{"formula": "AgCuBr₂", "sg": "R3m", "xc": "PBE", "remark": "without LO-TO splitting", "maximum zone-center phonon frequency (no LO-TO splitting) [cm-1]": 153}
{"formula": "4H-SiC (101̄0) surface", "case": "H-capped slab of thickness 5.4 Å", "xc": "HSEsol", "IP [eV]": 5.7}
{"formula": "chalcopyrite BeGeP₂", "case": "B_Be center, substitution level 1/8", "xc": "PBEsol", "substitution energy E_sub [eV]": 1.2}
{"formula": "hexagonal close-packed Pd (101̄0) surface", "case": "14.1 Å thick film", "xc": "PBEsol", "surface energy [J m⁻²]": 1.7, "lab value": "Pd (fcc, Fm-3m): mean surface energy = 2.1 J/m²"}
{"formula": "Cd₃ZnSSe₃ (010) surface", "sg": "Cm", "case": "10.4 Å thick film", "xc": "PBEsol", "theoretical minimum vertical band gap [eV]": 1.529}
{"formula": "zinc-blende CuCl", "sg": "F4̄3m", "xc": "PBEsol", "volume per atom [A^3/atom]": 19, "lab value": "volume = 19.90 Å³/atom (diffraction)"}
{"formula": "BN", "sg": "P6̄m2", "case": "nanosheet, 1-layer", "xc": "HSE06@PBE", "theoretical minimum vertical band gap [eV]": 6.122, "lab value": "BN (hexagonal (layered), P63/mmc): smallest direct gap = 6.42 eV (film, 300 K, photocurrent excitation spectroscopy)"}
{"formula": "In2TeP", "sg": "R-3m", "case": "Cl substituting for P, 1 in 7", "xc": "LDA", "substitution energy E_sub [eV]": -1.4}